When C₇H₉NO₂Se [P1, #1] is calculated with r²SCAN+rVV10, the calculated band gap is 4.35 eV. Experimentally, unstrained ZnSnP14 (Pnma) has a band gap of 1.6 eV. We ran DFT-HSE06 on ZnSnP₁₄ [Pnma, #62] (+3% [010] uniaxial strain, lateral dimensions fixed) and found that its calculated band gap is 1.79 eV. We ran PET-OMat-S (machine-learned potential) on PbSn₄HgSe₆ [P2/m, #10] and found that its formation energy is -0.39 eV/atom. We ran DFT (LDA) on ScAlBr6 [Fm-3m] and found that its calculated smallest direct gap is 1.311 eV. When pyrite-type platinum diphosphide is calculated with GW (G0W0@PBEsol), the calculated band gap is 1.67 eV. When Nb2WMo4 [Fmm2] (+2.4% uniaxial strain along [010]) is calculated with DFT-r2SCAN, the lattice constant a is 3.179 Å, the lattice constant b is 4.632 Å, the lattice constant c is 31.22 Å, the density is 10.89 g/cm³, the mean distance to the nearest neighbour is 2.722 Å and the shortest distance from W to its first shell of neighbours is 2.698 Å. When Ca₃CoC₄ [C2/m, #12] is calculated with DFT-HSE06, the volume is 15.3 Å³/atom. When TiFe2Zn [P4/mmm] (on the lattice of TiFe2Cd) is calculated with DFT-PBEsol (remark: doubtful), the elastic constant C12 is 63.92 GPa, the elastic constant C13 is 52.97 GPa, the elastic constant C33 is 48.80 GPa, the elastic constant C44 is 58.75 GPa, the largest spin moment on one atom is 1.810 μB and the Poisson's ratio (Hill average) is 0.267. We ran r²SCAN-L on C16H11IS [P1] (remark: doubtful: it includes the strain energy of another functional's geometry) and found that its formation energy is -0.04 eV/atom. When Sr4NbSb3O14 [Cm] (-1% biaxial strain in the (001) plane) is calculated with DFT-HSE06, the calculated smallest direct gap is 2.472 eV. When Ge₃Si₄C₃ [R3m, #160] (+1.5% strain applied along the [112̄0] axis) is calculated with DFT-r2SCAN, the density of states within about 0.2 eV of the Fermi level is 0.119 states/eV per atom, the energy relative to the unstrained cell is 1.546 meV/atom and the uniaxial stress, positive in tension is 2.231 GPa. We ran AM05 on C₄Cl₂F₆Te [C2/c, #15] (remark: doubtful) and found that its hole mass (harmonic mean over directions) is 4.015 m_e. When BaSrCo₄O₈ [P3̄1m, #162] (in the unit cell of BaSrFe₄O₈) is calculated with PBEsol+DMFT, the largest lasting moment of a d shell in the paramagnet is 3.661 μB and the largest instantaneous moment of a d shell is 3.700 μB. We ran DFT-PBEsol on Al₄B₃P₇ [Imm2, #44] and found that its hole mass (harmonic mean over directions) is 0.316 m_e, its shear modulus (Hill average) is 69.01 GPa, its Young's modulus (Hill average) is 171.2 GPa, its Poisson's ratio (Hill average) is 0.241 and its Vickers hardness (empirical estimate) is 10.42 GPa. We ran HISS on NbV₃Mo₂Si₂ [Pmm2, #25] (+1.5% strain applied along the [010] axis) and found that its calculated band gap is 0.00 eV. When La6Sn3Se2 [I4/mmm] is calculated with DFT-HSE06 (remark: doubtful: it includes the strain energy of another functional's geometry), the formation energy is -1.06 eV/atom.